Computed values

When carbon dioxide-III (space group Cmce) is calculated with LDA (remark: doubtful: it includes the strain energy of another functional's geometry), the ΔE (vs. Pa-3 phase) is 8.44 meV/atom.
We ran PBEsol on Ti2V2C3 (space group C2/m) (-0.75% isotropic strain within the (001) plane) and found that its DOS within ~0.2 eV of E_F is 0.405 states/eV per atom, its elastic strain energy is 1.860 meV/atom and its mean in-plane stress σ_∥ (positive = tensile) is -3.668 GPa.
When PbOsF6 (space group R-3m) is calculated with SCAN+rVV10, the net spin moment is 0.2 μB per atom.
We ran LDA on MgHg3S2Se2 (space group R3m) (biaxially strained by +2% in the (0001) plane, cell otherwise fixed) and found that its elastic strain energy is 8.228 meV/atom and its mean in-plane stress σ_∥ (positive = tensile) is 2.543 GPa.
When CrPt5P (space group P4/mmm) (↑↑↓) is calculated with PBEsol, the mean nearest-neighbour distance is 2.516 angstrom.
When Cd2MgWO6 (space group P2_1/c) is calculated with r²SCAN, the cell volume per atom is 11 Å^3/atom.
When zirconium monosulfide (space group P6_3/mmc) is calculated with RPA@r²SCAN (remark: doubtful: it includes the strain energy of another functional's geometry), the ΔE (vs. P4/nmm phase) is -111.5 meV/atom.
We ran HSE06 on CeGaO3 (space group Pm-3m) and found that its maximum local spin moment is 0.980 Bohr magnetons.
When Al3Cu2Co2 (space group C2/m) is calculated with PBEsol, the DOS within ~0.2 eV of E_F is 0.626 states/eV per atom.
When CaPdSn2 (space group Cmcm) (pressure: 2 GPa) is calculated with PBEsol, the computed bandgap is 0.0 eV.
When ScCl3 (space group Pmmn) is calculated with HSE06+D3, the cell volume per atom is 27 Å^3/atom. Measurements on ScCl3 (R-3) find a volume of 26.11 Å³/atom (293 K, diffraction).
We ran r²SCAN+D3(BJ) on HfZrI4Cl2 (space group C2) (+2% isotropic strain within the (001) plane) and found that its cell volume per atom is 37 Å^3/atom.
When TiZr2C2 (space group Immm) (on the lattice of HfZr2C2) is calculated with HSE06, the computed bandgap is 0.0 eV.
When SrRhIrGe2 (space group I-4m2) is calculated with vdW-DF-cx, the softest optical mode frequency at q = 0 (negative if unstable) is 127.4 1/cm.
When Nb4V2Mo3 (space group P-3m1) (+2% isotropic strain within the (0001) plane) is calculated with HSE06, the DOS within ~0.2 eV of E_F is 0.776 states/eV per atom.
When Sr2AsF (space group R-3m) is calculated with r²SCAN, the CBM effective mass is 0.33 m_e.
When Y2TaNbSn2 (space group P-4m2) is calculated with r²SCAN, the cell length a is 4.211 angstrom, the unit-cell edge length c is 8.083 angstrom, the volumetric mass density is 7.982 g/cc, the mean nearest-neighbour distance is 2.980 angstrom, the min. Ta–1NN distance is 2.936 angstrom and the maximum first-shell Ta–neighbour separation r_max is 2.978 angstrom.
We ran MACE-MPA-0 (machine-learned potential) on Y3BiO6 (space group R-3) (remark: without LO-TO splitting) and found that its highest Γ-point phonon frequency is 527 1/cm.
When YCrPt6 (space group P4/mmm) is calculated with LDA (remark: without LO-TO splitting), the highest Γ-point phonon frequency is 230 1/cm.
When KVSe2 (space group P6_3/mmc) (cell parameters taken from KNbSe2) is calculated with SG4, the incompressibility is 45 GPa.
We ran HSE06 on Zn2InSb2 (space group I4/mmm) (+2.4% isotropic strain within the (110) plane) and found that its computed bandgap is 0.0 eV.
When HfTiGe2O8 (space group Imm2) is calculated with BEEF-vdW, the computed direct band gap is 1.547 eV.
When Cu2AuGaSe4 (space group I-42m) is calculated with PBEsol, the cell volume per atom is 22 Å^3/atom.
When LaBiO3 (space group C2/m) is calculated with PBEsol, the computed direct band gap is 2.580 eV.